{"compound": "BAlN2", "space_group": "P3m1", "method": "LDA", "mean atomic volume [Å³ per atom]": 8}
{"compound": "rhombohedral CHfSeZr", "space_group": "No. 160", "system": "-2.4% (0001) biaxial strain", "method": "WC", "mean atomic volume [Å³ per atom]": 16}
{"compound": "orthorhombic Al2Ti", "space_group": "No. 65", "system": "uniaxially strained by -1.2% along [100]", "method": "PBE", "mean atomic volume [Å³ per atom]": 16, "observed": "unstrained Al2Ti (Cmmm): volume = 16.09 Å³/atom (diffraction)"}
{"compound": "pyrochlore Y2Hf2O7", "space_group": "Fd-3m", "system": "-2% biaxial strain in the (001) plane", "method": "MACE-MPA-0+D3(BJ) (machine-learned potential)", "mean atomic volume [Å³ per atom]": 13}
{"compound": "tetragonal CdMg6O8Zn", "space_group": "No. 123", "system": "uniaxially strained by +2% along [001]", "method": "PBEsol", "mean atomic volume [Å³ per atom]": 10}
{"compound": "monoclinic NiPZr2", "space_group": "No. 11", "system": "+0.8% (001) biaxial strain", "method": "PBE", "mean atomic volume [Å³ per atom]": 17}
{"compound": "rock salt indium nitride", "space_group": "No. 225", "system": "10 GPa", "method": "revPBE", "mean atomic volume [Å³ per atom]": 12, "observed": "InN (P63mc) at ambient pressure: volume = 15.39 Å³/atom (diffraction)"}
{"compound": "AgInCl4", "space_group": "C2/m", "method": "PBE+D3(BJ)", "mean atomic volume [Å³ per atom]": 25}
{"compound": "tetragonal Be12Pt", "space_group": "No. 139", "method": "CHGNet 0.3.0 (machine-learned potential)", "mean atomic volume [Å³ per atom]": 8}
{"compound": "monoclinic BeGa2O4", "space_group": "No. 11", "system": "+1.2% (001) biaxial strain", "method": "PBE", "mean atomic volume [Å³ per atom]": 12}
{"compound": "trigonal Bi6Co2NiO18", "space_group": "No. 150", "method": "PBE+U", "mean atomic volume [Å³ per atom]": 13}
{"compound": "KNbO3", "space_group": "Amm2", "system": "-1.5% biaxial strain in the (100) plane", "method": "PET-OMat-S (machine-learned potential)", "mean atomic volume [Å³ per atom]": 13, "observed": "unstrained KNbO3 (Amm2): volume = 12.94 Å³/atom (diffraction)"}